{"compound": "Ni₃LaGe₃", "space_group": "C2/m, No. 12", "system": "(203̄) slab, spin-paired calculation", "method": "r2SCAN", "specific surface energy [J/m2]": 1.1}
{"compound": "Fe2Pt5", "space_group": "C2/c", "method": "r2SCAN", "magnetic moment per atom [μB/atom]": 1.2}
{"compound": "Li2YBiTe", "space_group": "R-3m", "method": "r2SCAN+D4", "ρ_calc [g cm⁻³]": 5.31, "energy above the convex hull of competing phases [meV/atom]": 184}
{"compound": "Zr₈Sc₇CuN₁₆", "space_group": "I4/mmm, No. 139", "method": "r2SCAN", "volume [Å³ per atom]": 12}
{"compound": "SnGe₂Si", "space_group": "I4̄2d, No. 122", "system": "(116) slab", "method": "r2SCAN", "specific surface energy [J/m2]": 1.0}
{"compound": "InTa₁₂Hf₄Se₇", "space_group": "P4mm, No. 99", "system": "(001) slab, slab: large", "method": "RPBE", "remark": "relaxed again to a c axis 29% longer than its try's", "E_ads(H) from RPBE [eV]": 0.10, "E_ads(N) from RPBE [eV]": -1.13, "DFT-RPBE ΔΔE_ads(H − N) [eV]": 1.22}
{"compound": "Nb₂SnTlS₄", "space_group": "Pmm2, No. 25", "system": "(010) slab", "method": "r2SCAN+rVV10", "electron work function [eV]": 3.0}
{"compound": "Ag₈AsP₇N₁₆", "space_group": "P4̄, No. 81", "method": "r2SCANh", "ρ_calc [g cm⁻³]": 6.41}
{"compound": "Cd₂Sb₃I", "space_group": "C2/c, No. 15", "method": "r2SCAN+rVV10", "magnetic moment per atom [μB/atom]": 0.0}
{"compound": "AgBe6Au11O24", "space_group": "P-1", "method": "r2SCAN", "ε∞ (r2SCAN)": 6.35}
{"compound": "WTaB₂", "space_group": "P2₁/m, No. 11", "method": "r2SCAN", "calculated band gap [eV]": 0.0}
{"compound": "cubic stannous tungstate", "method": "r2SCAN+U+rVV10", "formation energy from the elements [eV/atom]": -1.9, "experimental value": "SnWO4 (phase not stated): formation enthalpy = -1163 kJ/mol (298 K)"}
{"compound": "La₅KC₂Cl₁₀", "space_group": "P2₁/c, No. 14", "method": "r2SCAN", "ε∞ (r2SCAN)": 4.10}
{"compound": "Sn₂GaBr₅", "space_group": "Cmcm, No. 63", "method": "r2SCAN", "magnetic moment per atom [μB/atom]": 0.0}
{"compound": "Zr₅N₆F₂", "space_group": "R3̄m, No. 166", "system": "(0001) slab", "method": "r2SCAN+rVV10", "specific surface energy [J/m2]": 0.5}
{"compound": "tin(II) sulfide (SnS)", "space_group": "P6₃mc, No. 186", "method": "r2SCAN+rVV10", "volume [Å³ per atom]": 27, "experimental value": "SnS (Pnma): volume = 24.54 Å³/atom (diffraction)"}
{"compound": "VAlSiO₆", "space_group": "I4̄2d, No. 122", "method": "r2SCAN", "ρ_calc [g cm⁻³]": 2.21, "energy above the convex hull of competing phases [meV/atom]": 100, "crystal binding energy relative to isolated atoms [eV/atom]": 6.14}
{"compound": "BiMgCa", "space_group": "I4/mmm, No. 139", "method": "r2SCAN+rVV10", "A({001})/A_total from the Wulff construction [%]": 32}
{"compound": "CrNbMo2O10", "space_group": "P21/m", "method": "r2SCAN+U", "formation energy from the elements [eV/atom]": -2.2}
{"compound": "AlZnMgCuSe₄", "space_group": "I4̄, No. 82", "system": "point defect Li_{Mg}", "method": "a hydrogen-like model (on r2SCAN's band mass)", "remark": "a hydrogen-like estimate", "acceptor ionisation energy (EA − EV) [eV]": 0.19, "depth of the deepest CTL from the closest band edge [eV]": 0.19}
{"compound": "Sr₂AsO₄Cl", "space_group": "Cmce, No. 64", "method": "derived from a search for surface states (r2SCAN)", "surface-to-bulk band gap ratio (semilocal DFT) [%]": 98}
{"compound": "InNi₅Co₂", "space_group": "I4/mmm, No. 139", "method": "r2SCAN", "remark": "the magnetic order is undecided", "magnetic moment per atom [μB/atom]": 0.8}
{"compound": "In₂Tl₂PtPd₂NiBa₂", "space_group": "Pm, No. 6", "method": "r2SCAN", "formation energy from the elements [eV/atom]": -0.5}
{"compound": "MnAl2B", "space_group": "Pmmm", "system": "(001) surface, slab: large", "method": "r2SCAN", "adsorption energy E_ads of H at the r2SCAN level [eV]": -0.04, "adsorption energy E_ads of N at the r2SCAN level [eV]": -1.27, "r2SCAN adsorption energy of H relative to that of N [eV]": 1.23}
{"compound": "Nb16Sn5C12", "space_group": "P63/mmc", "method": "r2SCAN+rVV10", "calculated band gap [eV]": 0.0}
{"compound": "Ga₃Cu₃Ir₇Ti₇Li₃Sb₄", "space_group": "R3, No. 146", "method": "r2SCAN", "magnetic moment per atom [μB/atom]": 0.0}
{"compound": "NaSc30Se45", "space_group": "C2/m", "method": "r2SCAN", "formation energy from the elements [eV/atom]": -1.9}
{"compound": "Cs8Zn8Mo12O47(O2)", "space_group": "P1", "method": "r2SCAN", "magnetic moment per atom [μB/atom]": 0.0}
{"compound": "La5BiTi6Sb6O36", "space_group": "C2", "system": "(011) surface", "method": "r2SCAN", "specific surface energy [J/m2]": 0.9}
{"compound": "VCu₂CsS₄", "space_group": "P222₁, No. 17", "method": "r2SCAN+rVV10", "formation energy from the elements [eV/atom]": -1.0}
{"compound": "InCu₅Si₂Se₈", "space_group": "P1, No. 1", "method": "r2SCANh", "formation energy from the elements [eV/atom]": -0.4}
{"compound": "Cd₂TeS", "space_group": "P3m1, No. 156", "method": "r2SCAN", "ε∞ (r2SCAN)": 6.68}